DFT results

At the r²SCAN+U, from the elastic constants level, triclinic Cu5O2(AsO4)2 [P-1] shows a longitudinal sound velocity vl (polycrystalline average) of 5.34 km/s, a polycrystalline transverse sound velocity of 2.90 km/s and a Debye temperature (TD) derived from the elastic tensor of 409 K.
At the r²SCAN+U with independent particles and r²SCAN+U's gap, where absorption reaches 1 per μm level, orthorhombic CaMnSnO4 [Imma] (remark: 2.49 eV above the gap) shows an absorption onset (α = 1 μm⁻¹) of 3.56 eV.
At the linear response in r²SCAN level, Ir5In2Sn5 [I4mm] shows a λ of 0.44.
According to r²SCAN, hexagonal Ta4GaC3 [P6_3/mmc] has a magnetic moment of 0.00 μB per atom.
According to r²SCAN, at 300 K with vibrations, orthorhombic barium yttrium oxide (BaY2O4) [Pnma] has a phonon-corrected volume V at room temperature from the r2SCAN meta-GGA of 15.75 A^3/atom.
At the r²SCAN level, the (130) surface of orthorhombic Ti4BeN2 [Cmcm] shows a specific surface energy of 2.09 J/m².
According to Boltzmann equation in r²SCAN+rVV10, with S's mass set to 79, rhombohedral ordered ZnTe0.25S0.75 [R3m] (temperature: 300, mass of: S, mass: 79.0) has a coherence fraction κC/(κP + κC) at room temperature from r2SCAN BTE calculations with one element's mass modified of 2.00 %, a relative weight of four-phonon processes in the scattering of heat-conducting phonons at room temperature after changing the mass of one atomic species (r2SCAN Boltzmann transport) of 15.0 %, a mean free path above which phonons carry half of the heat at room temperature (Boltzmann transport equation, r²SCAN, altered mass for one element) of 80.3 nm, an a-axis lattice thermal conductivity κ_lat at room temperature with mass substitution on one element (r2SCAN, phonon BTE) of 13.00 W m⁻¹ K⁻¹, a b-axis lattice thermal conductivity at room temperature (BTE, r2SCAN) with the atomic mass of one element changed of 13.00 W m⁻¹ K⁻¹ and a lattice thermal conductivity along the c axis at room temperature (BTE, r2SCAN, one element's mass modified) of 9.36 W m⁻¹ K⁻¹.
As measured, Pt3Te4 (R-3m) has a band gap of 0 eV (trigonal layered mitrofanovite, metallic, no gap). According to r²SCAN+D4, mitrofanovite Pt3Te4 [R-3m] has a calculated E_gap of 0.00 eV.
At the r²SCAN level, tetragonal Ba4BiAsO [I4mm] shows an enthalpy of formation of -1.75 eV atom⁻¹.
At the r²SCAN level, tetragonal Sr2Sc2Sn2O [I4/mmm] shows a magnetic moment of 0.00 μB per atom.
At the Boltzmann equation in r²SCAN+rVV10 level, tetragonal MgSnP2 [I-42d] (temperature: 300) shows a direction-averaged lattice contribution to the thermal conductivity at room temperature from Boltzmann transport theory at the r2SCAN level of 18.75 W m⁻¹ K⁻¹, a lattice thermal conductivity along the least conductive direction at room temperature (dispersion-corrected r2SCAN) of 17.92 W m⁻¹ K⁻¹, a lattice thermal conductivity anisotropy κ_max/κ_min at room temperature (dispersion-corrected r2SCAN) of 1.14, a r2SCAN+vdW average phonon linewidth-to-frequency ratio at room temperature of 0.7 % and a relative coherence contribution to the lattice thermal conductivity at room temperature (BTE, r2SCAN) of 0.71 %.
According to r²SCAN, chalcopyrite MgSnAs2 [I-42d] has an enthalpy of formation of -0.41 eV atom⁻¹.